Zn10Ti19O48 (P1); HSE06; computed band gap: 4.5 eV
triclinic Ge2As2S6ClF(001) surface (P-1); r2SCAN+rVV10 (remark: the crystal distorts in a learned potential); χ (semilocal DFT): 3.61 eV; ionisation potential from a semi-local functional: 6.27 eV
hexagonal gallium(III) sulfide (Ga2S3) (P6_3cm); r2SCAN+rVV10; atomic volume: 28 Å^3/atom; vs measured: Ga2S3 (Cc): volume = 21.34 Å³/atom (294 K, diffraction)
rhombohedral YOF (R-3m), neutral O vacancy, O-rich; r2SCAN; ΔE_f: 7.2 eV